First-principles data

cubic AgNiMg₂ (Fm3̄m, cubic) was studied in PBEsol, where its mean atomic volume equals 16 Å³ per atom.
Within BEEF-vdW, rhombohedral ZnAu₂PdY₄ (R3̄m, rhombohedral) is found to have a mean atomic volume of 23 Å³ per atom.
Within PET-OMat-S (machine-learned potential), tetragonal TaTiRuO₆ (P4₂nm, tetragonal) (-0.5% (001) biaxial strain) is found to have a mean atomic volume of 11 Å³ per atom.
Within r²SCAN, Sr2YTaO6 (P21/c) is found to have a mean atomic volume of 14 Å³ per atom. In experiments on Sr2YTaO6 (P21/c), the volume is 14.04 Å³/atom (293 K, diffraction).
Within r²SCAN, AuCu3Sn4 (C2/m) is found to have a mean atomic volume of 20 Å³ per atom.
Within r²SCAN, trigonal CuYTe₂ (P3̄m1, trigonal) is found to have a mean atomic volume of 26 Å³ per atom.
cubic zirconium dodecaboride (Fm3̄m, cubic) was studied in PET-OMat-S (machine-learned potential), where its mean atomic volume equals 8 Å³ per atom. Experiment gives it a volume of 7.82 Å³/atom (293 K, diffraction).
Within r²SCAN, orthorhombic Hg₃Zn₂S₂Te₃ (Imm2, orthorhombic) (pressure: 6 GPa) is found to have a mean atomic volume of 22 Å³ per atom.
Within SevenNet-l3i5+D3(BJ) (machine-learned potential), rhombohedral Sb₄Te₃ (R3̄m, rhombohedral) is found to have a mean atomic volume of 31 Å³ per atom. Experiment gives it a volume of 31.50 Å³/atom (293 K, diffraction).
Within PBEsol, trigonal thallous selenide (P3̄m1, trigonal) is found to have a mean atomic volume of 31 Å³ per atom.
Fe5GaAl2 (P4/mmm) was studied in PBEsol, where its mean atomic volume equals 11 Å³ per atom.
trigonal ZnHgCd₄Te₆ (P3m1, trigonal) (+2% strain applied along the [0001] axis) was studied in HSE06, where its mean atomic volume equals 35 Å³ per atom.
Within HSE06, hexagonal Fe₃Mn₂Ge (P6₃/mmc, hexagonal) is found to have a mean atomic volume of 14 Å³ per atom.
Within r²SCAN, tetragonal Zn₂Na₂AsP (P4̄m2, tetragonal) is found to have a mean atomic volume of 20 Å³ per atom.
Zr2HfPdSi4 (Pm) (+1.2% uniaxial strain along [100]) was studied in PBEsol, where its mean atomic volume equals 17 Å³ per atom.
Within optPBE-vdW, FeCdIn5 (Ama2) is found to have a mean atomic volume of 24 Å³ per atom.
Within r²SCAN, AlPSSe3 (P1) is found to have a mean atomic volume of 26 Å³ per atom.
Within r2SCAN+D3(BJ), rhombohedral tin(IV) selenide (R3̄m, rhombohedral) is found to have a mean atomic volume of 27 Å³ per atom. In the lab, SnSe2 (P-3m1) shows a volume of 25.73 Å³/atom (diffraction).
HgCd3TeSe3 (R3m) was studied in MACE-MPA-0 (machine-learned potential), where its mean atomic volume equals 32 Å³ per atom.
Within SevenNet-l3i5 (machine-learned potential), trigonal Sn₂Pd₂Ag₇Sb (P3̄m1, trigonal) (pressure: 12 GPa) is found to have a mean atomic volume of 17 Å³ per atom.
Within r²SCAN, monoclinic Ti₃HfO₈ (Cm, monoclinic) (+1% (001) biaxial strain) is found to have a mean atomic volume of 12 Å³ per atom.
orthorhombic Sn₂VTi₅O₂ (Amm2, orthorhombic) was studied in PBEsol, where its mean atomic volume equals 14 Å³ per atom.
Within r²SCAN, tetragonal CoTaZrSi₂ (I4̄m2, tetragonal) is found to have a mean atomic volume of 16 Å³ per atom.
tetragonal CuAuPt₄Co₂ (P4mm, tetragonal) (+3% (110) biaxial strain) was studied in PBEsol, where its mean atomic volume equals 14 Å³ per atom.